| Formula | Symmetry | Case | Functional | Remark | Result | observed |
|---|---|---|---|---|---|---|
| VWN2 | P-6m2 | (11-20) surface, 4.2 Å film | PET-MAD-S 1.6 (machine-learned potential) | - | γ_surf 3.03 J m-2 | - |
| (110) orthorhombic nickel monogermanide surface | - | 8.7 Å thick film | DFT (PBE) | doubtful: it includes the strain energy of another functional's geometry | γ_surf 1.56 J m-2 | - |
| W2Mo | I4/mmm | (001) surface, 18.9 Å film | BLYP | - | workfunction 3.23 eV | - |
| rhombohedral Co₃Ge₂S₂ | R3̄m | - | PET-OMat-S (machine-learned potential) | - | elastic constant C44 71.07 GPa; max. Γ phonon freq. (computed cell) 440.0 1/cm | - |
| (110) monoclinic Al₅Cu₃Ru₂ surface | C2/m | 15.9 Å thick film | DFT (PBEsol) | - | electronic DOS in a window of about ±0.2 eV centered on the Fermi energy 0.404 states/eV per atom | - |
| (100) tetragonal CaFe₂P₂ surface | I4/mmm | 7.6 Å thick film | MACE-MPA-0 (machine-learned potential) | - | γ_surf 1.73 J m-2 | - |
| triclinic AsP₂Sb | P1 | 2D sheet, 2 monolayers | PBE+D3 | doubtful: the gap is so narrow that the bands may be crossed or inverted | calculated electronic band gap 0.11 eV | - |
| (001) β-cobalt metal surface | - | 13.8 Å thick film | RPBE | doubtful: it includes the strain energy of another functional's geometry | γ_surf 2.18 J m-2 | Co (Fm-3m): mean surface energy 2.282 J/m² (high temperature, near melting point) |
| WMoSi4 | Cmmm | - | r2SCAN meta-GGA | - | cell parameter a 4.537 Å; b 7.812 Å; lattice constant c 4.539 Å; ρ_calc 8.095 g/cm³; average nearest-neighbor distance ⟨d_NN⟩ 2.588 Å; minimum interatomic distance 2.576 Å | - |
| monoclinic Al₃AsGa₂P₄ | Cm | - | HSE06@PBE | - | calculated width of the largest electronic gap close to E_F 2.203 eV; calculated electronic gap between occupied and empty levels 2.203 eV | - |
| (110) tetragonal Cu₂Ni₃ surface | I4/mmm | 7.0 Å thick film | DFT (PBEsol) | - | magnetic moment 0.29 Bohr magnetons per atom | - |
| trigonal Mg₂S₃SeZn₂ | P3m1 | As dopant on a Se site, 1 of 4 replaced | HSEsol | - | calculated width of the largest electronic gap close to E_F 2.158 eV; calculated electronic gap between occupied and empty levels 0.000 eV | - |
| BaFe2S4 | P63 | Zn substituting for Fe, 1 in 8 | DFT-LDA | - | net magnetic moment of the simulation cell (spin only) 4 μ_B; max. atomic spin moment m_s 2.686 μ_B | - |
| orthorhombic MoNbSe₄ | Pmmn | - | PBE+D3(BJ) | - | bulk modulus 56 GPa | - |
| AgBiS2 | R-3m | (11-20) surface, 8.0 Å film | HSE06@PBE | - | calculated electronic band gap 1.46 eV | bulk AgBiS2 (alloy, Fm-3m): band gap 0.98 eV (295 K, UV-Vis-NIR absorption) |
| rhombohedral BiSbSe₃ | R3m | - | r2SCAN+D3(BJ) | - | electron band mass 0.14 m0 | - |
| (112̄0) rhombohedral CdHgSSe surface | R3m | 8.4 Å thick film | DFT-LDA | - | average nearest-neighbor distance ⟨d_NN⟩ 2.483 Å; slab thickness between the outermost nuclei 6.856 Å; minimum interatomic distance 2.448 Å | - |
| MgZnS2 | Pmc21 | - | MACE-MPA-0 (machine-learned potential) | - | V/N 21.7 Å^3/atom | - |
| triclinic Ge₃Si₂Sn | P1 | In dopant on a Sn site (site 2 of 2), 1 of 4 replaced | optB88-vdW | doubtful: it includes the strain energy of another functional's geometry | substitutional energy 0.34 eV | - |
| (112̄0) trigonal AlIn₂NP₂ surface | P3m1 | 7.7 Å thick film | HSEsol | - | electron affinity χ 4.24 eV | - |
| L21-AlNi₂Ti | - | - | DFT (PBE) | - | electronic DOS in a window of about ±0.4 eV centered on the Fermi energy 0.790 states/eV per atom | - |
| (100) monoclinic HfN₆Ti₅ surface | C2/m | 13.5 Å thick film | r2SCAN meta-GGA | - | electronic DOS in a window of about ±0.2 eV centered on the Fermi energy 0.379 states/eV per atom | - |
| stishovite (SiO2) | P42/mnm | (110) surface, 15.0 Å film | PBE+D3(BJ) | - | valence band maximum below the vacuum level 7.90 eV | SiO2 (amorphous): ionisation energy 9.4 eV |
| monoclinic Bi₄CsO₈RbTl₂ | C2 | - | MACE-MPA-0 (machine-learned potential) | - | G_Hill 5.75 GPa; VRH Young's modulus 15.19 GPa; max. Γ phonon freq. (computed cell) 505.5 1/cm; energy relative to the composition-weighted average of RbTlBi₂O₄ and CsTlBi₂O₄ in their C2 forms -0.184 meV per atom; ν_VRH 0.321; longitudinal sound velocity v_l (polycrystalline) 1.850 km s⁻¹ | - |
| rhombohedral BaF₄Sr | R3̄m | neutral Sr-on-Ba antisite defect, cell size N_atoms = 24 | DFT (PBE) | - | mean outward displacement of first-shell atoms from the defect site -0.088 Å; maximum host-atom displacement Δr_max 0.095 Å | - |
| InGa2P2As | - | (100) film, about 8 Å thick (on the ordered crystal's own axes), with Sb for the outermost As | SCAN | - | electron affinity χ 3.83 eV | - |
| trigonal Al₃Cu₂ | P3̄m1 | - | DFT (PBE) | - | cell parameter a 4.143 Å; lattice constant c 5.045 Å; ρ_calc 4.607 g/cm³; average nearest-neighbor distance ⟨d_NN⟩ 2.479 Å; minimum interatomic distance 2.468 Å | a = 4.106, c = 5.094 Å (powder) |
| rhombohedral AlBiInSb | R3m | - | DFT (PBE) | doubtful | G_Hill 19.96 GPa; VRH Young's modulus 50.89 GPa; elastic constant C11 67.39 GPa; elastic constant C12 25.86 GPa; elastic constant C13 19.69 GPa; elastic constant C33 73.95 GPa | - |
| (112̄0) hexagonal MgN₂Re surface | P6₃/mmc | 5.8 Å thick film | r2SCAN meta-GGA | - | γ_surf 1.67 J m-2 | - |
| tetragonal BaPtSi₃ | I4mm | Ir dopant on a Pt site, 1 of 5 replaced | DFT (PBEsol) | - | cell parameter a 4.376 Å; lattice constant c 9.984 Å; average distance from the dopant site to its 5 nearest neighbors 2.407 Å; per-atom volume change ΔV/V_0 -0.261 % | - |
| (110) tetragonal niobium monophosphide surface | I4₁md | 5.9 Å thick film | DFT (PBEsol) | - | γ_surf 2.48 J m-2 | - |
| orthorhombic GeHfNbO₈Zr | P222 | - | MACE-MPA-0 (machine-learned potential) | - | V/N 10.8 Å^3/atom | - |